Compound & Symmetry & Case & experiment & Theory & Remark & Bulk modulus [GPa] \\
\hline
cubic Zn$_{3}$Mn & #221 & - & - & WC & not the ground state & 130 \\
orthorhombic Pb$_{2}$Si & #44 & - & - & PET-OMAD-S (machine-learned potential) & - & 37 \\
trigonal Zn$_{2}$HgCd$_{3}$S$_{6}$ & #156 & - & - & Stillinger-Weber (force field) & - & 76 \\
hexagonal ordered W$_{0.5}$Mo$_{0.5}$STe & #187 & - & - & PBE+D3(BJ) & - & 57 \\
Co2PtNiSi4 & Pm & - & - & GFN1-xTB (tight binding) & doubtful: it relaxed to a cell whose proportions differ from the given one's by over 8% & 144 \\
tetragonal ordered Cs$_{0.5}$Rb$_{1.5}$HBr & #139 & - & - & SevenNet-0 (machine-learned potential) & - & 23 \\
tetragonal InSc$_{2}$YN$_{4}$ & #139 & - & - & GGA-PBEsol & - & 189 \\
C15 V$_{2}$Ta & - & - & bulk modulus 194 GPa (C15, 298 K) & PET-OMAD-S (machine-learned potential) & - & 179 \\
cubic AlPtW$_{6}$ & #200 & - & - & EAM (force field) & - & 282 \\
cubic NiTi$_{3}$Si$_{8}$ & #221 & - & - & PET-OMat-S (machine-learned potential) & - & 103 \\
InAl2P3 & I-4m2 & on the lattice of InAl2As3 & - & PET-MAD-S 1.6+D3(BJ) (machine-learned potential) & - & 51 \\
tetragonal MnCuKN$_{2}$ & #115 & - & - & SevenNet-0 (machine-learned potential) & - & 65 \\
α-quartz GeO$_{2}$ & - & - & bulk modulus 34.3 GPa (quartz structure, isothermal, EXAFS compression) & r²SCAN & - & 41 \\
rhombohedral ZnFeTe$_{2}$ & #160 & - & - & MACE-MPA-0 (machine-learned potential) & not the ground state & 44 \\
rhombohedral SnPbI$_{6}$ & #146 & - & - & PBE+D3(BJ) & - & 12 \\
orthorhombic ordered GeS$_{0.5}$Se$_{0.5}$ & #31 & - & - & rVV10 & - & 29 \\
trigonal LuYO$_{3}$ & #164 & - & - & MACE-MPA-0 (machine-learned potential) & - & 157 \\
hexagonal TaP & #187 & - & TaP (I41md): bulk modulus 225 GPa (synchrotron XRD in a diamond anvil cell) & PET-OMat-S (machine-learned potential) & - & 197 \\
cubic In$_{4}$CN$_{3}$ & #221 & - & - & GGA-PBEsol & - & 168 \\
monoclinic Cd7SeSTe5 & No. 8 & - & - & Stillinger-Weber (force field) & - & 46 \\
chalcopyrite GaAgTe$_{2}$ & - & - & bulk modulus 41.21 GPa (powder) & MACE-MPA-0 (machine-learned potential) & - & 37 \\
In2AlP2As & I-4m2 & - & - & GFN1-xTB (tight binding) & - & 66 \\
monoclinic SnGe$_{2}$S$_{3}$ & #8 & - & - & LDA & - & 49 \\
cubic ordered Cd$_{0.25}$Zn$_{0.75}$Te & #215 & - & - & MACE-MPA-0+D3(BJ) (machine-learned potential) & - & 49 \\